Computed values

[PET-OMat-S (machine-learned potential)] InCu4Sc (space group F-43m) (remark: without LO-TO splitting): highest phonon wavenumber at q = 0 (without LO–TO splitting) = 296 cm-1
[PET-OMAD-S (machine-learned potential)] RuW4 (space group I4/m) (remark: without LO-TO splitting): highest phonon wavenumber at q = 0 (without LO–TO splitting) = 195 cm-1
[r²SCAN] gallium arsenate (space group Cmmm) (remark: without LO-TO splitting): highest phonon wavenumber at q = 0 (without LO–TO splitting) = 832 cm-1
[PET-OMAD-S (machine-learned potential)] CoFeMn2Ba2P4 (space group C222), pressure: 9 GPa (remark: without LO-TO splitting): highest phonon wavenumber at q = 0 (without LO–TO splitting) = 464 cm-1
[GGA-PBEsol] AlIrOsHf (space group F-43m) (remark: without LO-TO splitting): highest phonon wavenumber at q = 0 (without LO–TO splitting) = 286 cm-1
[HISS] AuPtSr2 (space group P4/mmm) (remark: without LO-TO splitting): highest phonon wavenumber at q = 0 (without LO–TO splitting) = 156 cm-1
[PET-OMat-S (machine-learned potential)] WTi (space group P4/nmm) (remark: without LO-TO splitting): highest phonon wavenumber at q = 0 (without LO–TO splitting) = 253 cm-1
[HSE06+D3] SnH3Cl (space group Cmc21), at 4 GPa (remark: without LO-TO splitting): highest phonon wavenumber at q = 0 (without LO–TO splitting) = 2080 cm-1
[GGA-PBEsol] tellurium dioxide (space group C2) (remark: doubtful: it relaxed to a cell whose proportions differ from the given one's by over 8%; without LO-TO splitting): highest phonon wavenumber at q = 0 (without LO–TO splitting) = 716 cm-1; vs measured: TeO2 (P41212): highest zone-centre phonon 786 cm⁻¹ (at 85 K, by Raman scattering, on a single crystal)
[PBEsol+U] cubic perovskite MoBaO3 (space group Pm-3m), biaxial ε∥ = +1.2%, (001) plane (remark: without LO-TO splitting): highest phonon wavenumber at q = 0 (without LO–TO splitting) = 586 cm-1
[GGA-PBEsol] InSc4GaN6 (space group P3m1) (remark: without LO-TO splitting): highest phonon wavenumber at q = 0 (without LO–TO splitting) = 651 cm-1
[HSE06] InLaYAl (space group F-43m) (remark: without LO-TO splitting): highest phonon wavenumber at q = 0 (without LO–TO splitting) = 212 cm-1
[Tersoff (force field)] wurtzite SiGe, pressure: 4 GPa (remark: without LO-TO splitting): highest phonon wavenumber at q = 0 (without LO–TO splitting) = 471 cm-1; vs measured: Si0.5Ge0.5 (diamond-type random alloy, Fd-3m): highest zone-centre phonon 490 cm⁻¹ (film, 300 K, Raman scattering)
[GGA-PBEsol] AlLaB2O6 (space group R-3) (remark: without LO-TO splitting): highest phonon wavenumber at q = 0 (without LO–TO splitting) = 1248 cm-1
[GGA-PBEsol] Rh2RuLaB (space group P4/mmm) (remark: without LO-TO splitting): highest phonon wavenumber at q = 0 (without LO–TO splitting) = 523 cm-1
[GGA-PBEsol] Au2LaSrP2 (space group P-3m1), cell parameters taken from SrLaPt2P2 (remark: without LO-TO splitting): highest phonon wavenumber at q = 0 (without LO–TO splitting) = 313 cm-1
[HSE06] CdCu2SiS2Te2 (space group C2), uniaxial [001] strain of +2% (remark: without LO-TO splitting): highest phonon wavenumber at q = 0 (without LO–TO splitting) = 482 cm-1
[r²SCAN] titanium dioxide(B) (space group C2/m) (remark: without LO-TO splitting): highest phonon wavenumber at q = 0 (without LO–TO splitting) = 851 cm-1; vs measured: TiO2 (C2/m): highest zone-centre phonon 857 cm⁻¹ (nanostructure, Raman spectroscopy)
[MACE-MPA-0 (machine-learned potential)] Au2Nb3 (space group I4/mmm) (remark: without LO-TO splitting): highest phonon wavenumber at q = 0 (without LO–TO splitting) = 197 cm-1
[HSE06] In4GaP5 (space group I-4), -3% uniaxial strain along [100] (remark: without LO-TO splitting): highest phonon wavenumber at q = 0 (without LO–TO splitting) = 363 cm-1
[r²SCAN] GaCaSr2N3 (space group P4/mmm) (remark: without LO-TO splitting): highest phonon wavenumber at q = 0 (without LO–TO splitting) = 826 cm-1
[PET-OMat-S (machine-learned potential)] Zn2NiCu (space group P4/mmm) (remark: without LO-TO splitting): highest phonon wavenumber at q = 0 (without LO–TO splitting) = 235 cm-1
[GGA-PBEsol] Fe4Co5 (space group I4/mmm), on the lattice of Fe4Pd5 (remark: without LO-TO splitting): highest phonon wavenumber at q = 0 (without LO–TO splitting) = 180 cm-1
[PET-MAD-S 1.6 (machine-learned potential)] chalcopyrite silver gallium selenide (space group I-42d) (remark: without LO-TO splitting): highest phonon wavenumber at q = 0 (without LO–TO splitting) = 232 cm-1; vs measured: highest zone-centre phonon 254.8 cm⁻¹ (Raman scattering)